DFT results

tetragonal KNiPS₄ in P4₂/mnm by HSEsol -> calculated largest spacing between adjacent energy levels near the Fermi level 2.907 eV, calculated HOMO-LUMO gap 2.907 eV
monoclinic KLaSiS₄ in P2₁/m, Y_La, on 1 of 4 sublattice sites by HSE06@PBE -> calculated largest spacing between adjacent energy levels near the Fermi level 3.793 eV, calculated HOMO-LUMO gap 3.793 eV
Tl3VSe4 in I-43m, P substituting for Se, 6.25% P by revPBE -> calculated largest spacing between adjacent energy levels near the Fermi level 1.195 eV, calculated HOMO-LUMO gap 0.000 eV
hexagonal HfC in P6₃mc by HSE06@PBE -> calculated largest spacing between adjacent energy levels near the Fermi level 1.522 eV, calculated HOMO-LUMO gap 1.522 eV
Ta3NbO10 in Amm2 by HSE06 -> calculated largest spacing between adjacent energy levels near the Fermi level 4.077 eV, calculated HOMO-LUMO gap 4.077 eV
tetragonal BP in I4̄m2, Si_B, 1-in-16 doping, with +1.5% equibiaxial strain parallel to (001) by GFN1-xTB (tight binding) -> calculated largest spacing between adjacent energy levels near the Fermi level 1.895 eV, calculated HOMO-LUMO gap 0.000 eV [lab value: undoped BP (F-43m): band gap = 2.0 eV (300 K)]
sinoite (Si₂N₂O), v_N⁰, 30-atom supercell by HSE06@PBE -> calculated largest spacing between adjacent energy levels near the Fermi level 2.161 eV, calculated HOMO-LUMO gap 1.665 eV, net spin magnetization integrated over the cell 1 Bohr magnetons, maximum atom-resolved spin moment 0.179 Bohr magnetons
trigonal GeSi₃ in P3m1 by AM05 -> calculated largest spacing between adjacent energy levels near the Fermi level 0.314 eV, calculated HOMO-LUMO gap 0.314 eV
tetragonal Li₂S in I4/mmm, with -1% equibiaxial strain applied parallel to (001) by HSE06+D3(BJ) -> calculated largest spacing between adjacent energy levels near the Fermi level 4.273 eV, calculated HOMO-LUMO gap 4.273 eV
NaBH4 in P42/nmc, neutral H vacancy, 24-atom cell by PBEsol -> calculated largest spacing between adjacent energy levels near the Fermi level 2.667 eV, calculated HOMO-LUMO gap 1.261 eV
BaTiO3 in Pmm2, N substituting for O (site 2 of 3), under +0.8% of biaxial strain in the (100) plane, 1 in 24 by HSE06 (remark: doubtful) -> calculated largest spacing between adjacent energy levels near the Fermi level 2.000 eV [lab value: undoped BaTiO3 (P4mm): band gap = 3.1 eV (bulk)]
monoclinic NaLiTaNbO₆ in C2 by PBEsol -> calculated largest spacing between adjacent energy levels near the Fermi level 3.937 eV, calculated HOMO-LUMO gap 3.937 eV
orthorhombic MgZn₃O₄ in I222, with -1.5% equibiaxial strain applied parallel to (100) by HSEsol -> calculated largest spacing between adjacent energy levels near the Fermi level 2.857 eV, calculated HOMO-LUMO gap 2.857 eV [lab value: MgZn3O4 (alloy, P63mc): band gap = 3.83 eV (film, optical absorption)]
InGaS2 in P63mc, neutral Ga-on-In antisite, under +1.5% of biaxial strain in the (0001) plane, 32-atom cell by HSE03 -> calculated largest spacing between adjacent energy levels near the Fermi level 1.438 eV, calculated HOMO-LUMO gap 1.438 eV
orthorhombic MgGaAlO₄ in Imma, Al_Mg⁰, 28-atom supercell by LAK -> calculated largest spacing between adjacent energy levels near the Fermi level 4.726 eV, calculated HOMO-LUMO gap 0.000 eV
orthorhombic Sn₂SiGeO₈ in Immm by PBE0@PBE -> calculated largest spacing between adjacent energy levels near the Fermi level 4.131 eV, calculated HOMO-LUMO gap 4.131 eV
tetragonal Cd₃SeTe₂ in I4̄m2, Cl_Se, with 20% chlorine by PBEsol -> calculated largest spacing between adjacent energy levels near the Fermi level 0.447 eV, calculated HOMO-LUMO gap 0.000 eV
tetragonal GeSi₉ in I4̄, As_Ge, on 1 of 4 sublattice sites by r2SCAN -> calculated largest spacing between adjacent energy levels near the Fermi level 0.772 eV, calculated HOMO-LUMO gap 0.000 eV
tetragonal Al₄Sb₃P in P4̄2m, P_Al⁰, biaxial ε∥ = -1% on (001), 32 atoms/cell by HSE06@PBE (remark: doubtful: the step to a band edge, which was taken from another method's bands, may not hold here) -> calculated largest spacing between adjacent energy levels near the Fermi level 0.993 eV, calculated HOMO-LUMO gap 0.993 eV
β-GaS in P63/mmc, neutral S-on-Ga antisite, 32-atom cell by HSE06@PBE -> calculated largest spacing between adjacent energy levels near the Fermi level 1.111 eV, calculated HOMO-LUMO gap 0.876 eV, net spin magnetization integrated over the cell 1 Bohr magnetons, maximum atom-resolved spin moment 0.278 Bohr magnetons [lab value: undoped GaS (P63/mmc): band gap = 2.5 eV]
rhombohedral AlBNP in R3m by B3LYP -> calculated largest spacing between adjacent energy levels near the Fermi level 2.339 eV, calculated HOMO-LUMO gap 2.339 eV
orthorhombic Al₂InN₃ in Cmc2₁, S_N (3-fold site), on 1 of 18 sublattice sites by PBE+D3 -> calculated largest spacing between adjacent energy levels near the Fermi level 1.971 eV, calculated HOMO-LUMO gap 0.000 eV
β-Si₃N₄, v_N⁰ (site 1 of 2), 28-atom supercell by PBEsol -> calculated largest spacing between adjacent energy levels near the Fermi level 2.235 eV, calculated HOMO-LUMO gap 0.000 eV [lab value: undoped Si3N4 (amorphous): band gap = 5.0 eV (298 K)]
tetragonal Hf₃ZrO₈ in I4̄2m, v_O⁰ (next to 1 Hf and 1 Zr), 24-atom supercell by HSE06@PBE -> calculated largest spacing between adjacent energy levels near the Fermi level 3.307 eV, calculated HOMO-LUMO gap 1.893 eV
monoclinic Ga₂Al₂GeO₈ in C2/m, v_Ga⁰, 26-atom supercell by r2SCAN+D3(BJ)-ATM -> calculated largest spacing between adjacent energy levels near the Fermi level 2.756 eV, calculated HOMO-LUMO gap 0.588 eV
monoclinic NaSi₂N₃ in Cm by r2SCAN+D4 -> calculated largest spacing between adjacent energy levels near the Fermi level 4.993 eV, calculated HOMO-LUMO gap 4.993 eV
WMoSe3Te in P3m1 by PBE -> calculated largest spacing between adjacent energy levels near the Fermi level 0.637 eV, calculated HOMO-LUMO gap 0.637 eV
tetragonal KRbH₂ in P4/mmm, Cs_K, on 1 of 8 sublattice sites by PBE0@PBE -> calculated largest spacing between adjacent energy levels near the Fermi level 4.354 eV, calculated HOMO-LUMO gap 4.354 eV
Sb4Se3Te3 in Pm, neutral Te vacancy (site 1 of 6), 40-atom cell by r2SCAN+D3(BJ)-ATM -> calculated largest spacing between adjacent energy levels near the Fermi level 0.443 eV, calculated HOMO-LUMO gap 0.443 eV [lab value: undoped Sb2Se1.5Te1.5 (alloy): optical gap = 0.09 eV (optical properties)]
15R-SiC, P_Si (site 1 of 5), on 1 of 20 sublattice sites by GFN1-xTB (tight binding) -> calculated largest spacing between adjacent energy levels near the Fermi level 2.234 eV, calculated HOMO-LUMO gap 0.000 eV [lab value: undoped SiC (15R, R3m): band gap = 2.9 eV (300 K)]
orthorhombic ZrTi₃O₈ in C222, Hf_Ti (site 1 of 2), on 1 of 9 sublattice sites by PBEsol -> calculated largest spacing between adjacent energy levels near the Fermi level 2.404 eV, calculated HOMO-LUMO gap 2.404 eV
orthorhombic ZrO₂ in Pca2₁ by HSE06@PBE -> calculated largest spacing between adjacent energy levels near the Fermi level 5.918 eV, calculated HOMO-LUMO gap 5.918 eV [lab value: ZrO2 (phase not stated): band gap = 5.8 eV (gate oxide)]